Ag, thin (111)-oriented layer, around 10 angstroms thick, outermost silver swapped out for aluminum | PBE | workfunction 4.2 eV
LiAsSe<sub>2</sub> in C2/m | PBEsol | average volume per atom 21 Å^3/atom [experiment: LiAsSe2 (Cc): volume 21.74 Å³/atom (100 K, diffraction)]